Calculated properties

Task: estimate the PBEsol result for Li2PtIn (F-43m, No. 216).
Answer: average volume per atom 15.6 Å3/atom

When GeSe (Pnma) is measured, the volume is 22.57 Å³/atom (diffraction).
Q: What does r2SCAN+rVV10 give for GeSe (Pmma)?
A: The average volume per atom is 28.7 Å3/atom.

Q: What does r²SCAN give for Ta2NbMo3 (I4/mmm, No. 139) (ε_biax = -2.25% in the (001) plane)?
A: The average volume per atom is 16.2 Å3/atom.

Q: What does r2SCAN+D3(BJ) give for C16H4Cl4Bi4 (P-1, No. 2)?
A: The average volume per atom is 17.0 Å3/atom.

Q: What does r²SCAN give for HfTiRhAg3 (P4mm, No. 99)?
A: The average volume per atom is 17.1 Å3/atom.

Task: estimate the HISS result for AuAsTe (C2/c, No. 15).
Answer: average volume per atom 26.6 Å3/atom

Q: What does r²SCAN give for Sc8AsP5S2 (Immm, No. 71)?
A: The average volume per atom is 18.7 Å3/atom.

Task: estimate the r²SCAN result for Y3ScAl4O12 (Pm, No. 6).
Answer: average volume per atom 10.0 Å3/atom

Q: What does MS-B86bl give for PtLi7 (Fm-3m, No. 225) (ε_biax = +3% in the (001) plane)?
A: The average volume per atom is 15.6 Å3/atom.

Q: What does r²SCAN give for Pb2CGe (R3m) (-0.75% uniaxial strain along [0001])?
A: The average volume per atom is 25.1 Å3/atom.

Task: estimate the PBEsol result for Mn5Ir (P4/mmm) (remark: doubtful).
Answer: average volume per atom 11.7 Å3/atom

Task: estimate the HSE06+D3 result for SiCl3At (Pmn21, No. 31).
Answer: average volume per atom 38.2 Å3/atom

Task: estimate the r2SCAN+D3(BJ) result for In2Te2S3 (C2/m).
Answer: average volume per atom 28.3 Å3/atom

In the lab, TiNi3 (P63/mmc) at ambient pressure shows a volume of 11.67 Å³/atom (diffraction).
Task: estimate the PBEsol result for TiNi3 (Pmmn) (at 5 GPa).
Answer: average volume per atom 11.1 Å3/atom

Task: estimate the PBEsol result for Fe4Co2PtNi3 (Amm2, No. 38) (at 3 GPa).
Answer: average volume per atom 11.1 Å3/atom

In the lab, unstrained PdSn (Pnma) shows a volume of 18.74 Å³/atom (diffraction).
Q: What does PET-MAD-S 1.6 (machine-learned potential) give for MnP-type PdSn (uniaxial strain ε = +1.5% along [100])?
A: The average volume per atom is 19.6 Å3/atom.

Task: estimate the r²SCAN result for Pb2CdSSe2 (I4mm, No. 107).
Answer: average volume per atom 26.6 Å3/atom

Q: What does PBEsol give for Ca2Pd4AgSb3 (P-4m2, No. 115)?
A: The average volume per atom is 21.3 Å3/atom.

In experiments on C3H5N5 (P21/c) at ambient pressure, the volume is 9.01 Å³/atom (298 K, diffraction).
Q: What does PET-OMat-S+D3(BJ) (machine-learned potential) give for C3H5N5 (P21/c) (at 2 GPa)?
A: The average volume per atom is 8.0 Å3/atom.

Experiment gives C10H4Cl4N2O2 (C2/c) a volume of 13.57 Å³/atom (173 K, diffraction).
Task: estimate the LDA result for C10H4Cl4N2O2 (C2/c, No. 15).
Answer: average volume per atom 12.0 Å3/atom

Q: What does PBEsol give for MgTaRuIr (F-43m, No. 216)?
A: The average volume per atom is 15.0 Å3/atom.

Task: estimate the optB88-vdW result for NiAgAs (F-43m, No. 216).
Answer: average volume per atom 17.1 Å3/atom

Task: estimate the PBEsol result for Nb3W2Mo3 (Immm, No. 71).
Answer: average volume per atom 16.1 Å3/atom

Q: What does PET-OMat-S (machine-learned potential) give for CsRbCa2Bi2 (P4mm, No. 99)?
A: The average volume per atom is 45.3 Å3/atom.